Simulation summary

When AuV (space group Pmma) is calculated with HSE, the theoretical VBM–CBM gap is 0.00 eV.
When WTa (space group P4/nmm) is calculated with rSCAN, the theoretical VBM–CBM gap is 0.00 eV.
When GeS₂O₈ (space group C2/m) is calculated with MGGAC, the theoretical VBM–CBM gap is 5.03 eV.
We ran vdW-DF2 on H₄GeNCl₃ (space group R3) and found that its theoretical VBM–CBM gap is 2.71 eV.
We ran BEEF-vdW on Ga₂CuPdHf (space group I4̄m2) and found that its theoretical VBM–CBM gap is 0.00 eV.
When La₃O₂S (space group P3̄m1) is calculated with HSE12s, the theoretical VBM–CBM gap is 0.00 eV.
When TaHfB₄ (space group P6/mmm) is calculated with HSE, the theoretical VBM–CBM gap is 0.00 eV.
When SnZn₂SiSb₂P₂ (space group P1) is calculated with PBEsol+D3(BJ), the theoretical VBM–CBM gap is 0.47 eV.
We ran HSE06+D3 on WMoZrO₈ (space group P3m1) and found that its theoretical VBM–CBM gap is 4.84 eV.
We ran rSCAN on MnP-type iridium monosilicide and found that its theoretical VBM–CBM gap is 0.00 eV.
When unstrained AlP (F-43m) is measured, the band gap is 2.45 eV (300 K, indirect). We ran HSE on zinc blende aluminium phosphide (space group F4̄3m) (+3% biaxial strain in the (111) plane, other dimensions held) and found that its theoretical VBM–CBM gap is 2.26 eV.
When GeSi₃ (space group Cc) (+3% uniaxial strain along [100]) is calculated with GFN1-xTB (tight binding), the theoretical VBM–CBM gap is 0.00 eV.
When Cu₃V (space group I4/mmm) is calculated with PBEsol+DMFT, the theoretical VBM–CBM gap is 0.00 eV.
We ran LDA on Ir4Cu (space group I4/m) and found that its theoretical VBM–CBM gap is 0.00 eV.
We ran HSE on Hg₂Mg₂SSe₃ (space group P3m1) (-1% biaxial strain in the (10-10) plane) and found that its theoretical VBM–CBM gap is 0.94 eV.
We ran HSE on Nb2VMo (space group C2) and found that its theoretical VBM–CBM gap is 0.00 eV.
We ran GGA-PBEsol on GaIn₂Co₆Sc₃ (space group C2/m) and found that its theoretical VBM–CBM gap is 0.00 eV.
We ran HSE on CaNiZn (space group Imma) and found that its theoretical VBM–CBM gap is 0.00 eV.
Experimentally, AgCl (Fm-3m) has a band gap of 3.25 eV. When silver(I) chloride (space group P6₃mc) is calculated with GGA-PBEsol, the theoretical VBM–CBM gap is 1.05 eV.
We ran rVV10 on Pt₂Sn₃S₈Se₂ (space group P3m1) (-1.5% uniaxial strain along [11-20]) (remark: doubtful: the gap is so narrow that the bands may be crossed or inverted) and found that its theoretical VBM–CBM gap is 0.11 eV.
We ran GGA-PBEsol on Zn₃Ca₂S₅ (space group R3m) and found that its theoretical VBM–CBM gap is 1.95 eV.
We ran WC on ZnAuPdZr (space group F4̄3m) and found that its theoretical VBM–CBM gap is 0.00 eV.
We ran PBE0@PBE on SrLiAs (space group P6̄m2) (on the lattice of LiBaAs) and found that its theoretical VBM–CBM gap is 1.65 eV.
When SrGeBr₆ (space group Fm3̄m) is calculated with HISS, the theoretical VBM–CBM gap is 1.88 eV.